Calculated properties

DFT (r2SCAN) predicts that monoclinic WMo$_{3}$O$_{12}$ (space group Cm, No. 8) (ε$_{biax}$ = +2.4% in the (001) plane, all other strains zero) has an energy difference ΔE with respect to the unstrained lattice of 12.90 meV per atom and a ⟨σ$_{∥}$⟩ (tension positive) of 5.520 GPa.
MS-PBEl gives monoclinic TaNaOCl$_{4}$ (space group C2, No. 5) (remark: doubtful: it includes the strain energy of another functional's geometry) an E$_{f}$ of -1.72 eV/atom.
SevenNet-0 (machine-learned potential) predicts that TiVNb2O8 (space group Immm) has a mean atomic volume of 11.7 Å³/atom.
Experimentally, AlN (F-43m) has a smallest direct gap of 5.93 eV (film, spectroscopic ellipsometry). DFT (PBEsol) gives tetragonal AlN (space group P4$_{2}$/mnm, No. 136) a computed smallest valence-to-conduction band gap at the same k-point of 3.773 eV.
PET-OMat-S (machine-learned potential) predicts that cubic Cd$_{4}$TeO$_{3}$ (space group P-43m, No. 215) has a mean atomic volume of 20.8 Å³/atom.
DFT (PBEsol) predicts that MgAg4Zn2Ga (space group P4/mmm) has a density of states N(E) averaged over approximately E$_{F}$ ± 0.2 eV of 0.237 states/eV per atom.
DD-PBE0 gives hexagonal InTlThF$_{6}$ (space group P-6, No. 174) (ε$_{biax}$ = +3% in the (0001) plane) a computed smallest valence-to-conduction band gap at the same k-point of 4.451 eV.
DFT (PBEsol) gives monoclinic Cd$_{3}$ZnSr$_{2}$Ge$_{2}$Si$_{2}$ (space group C2, No. 5) a density of states N(E) averaged over approximately E$_{F}$ ± 0.4 eV of 0.293 states/eV per atom and a maximum zone-centre vibrational frequency of the computational cell of 332.4 cm⁻¹.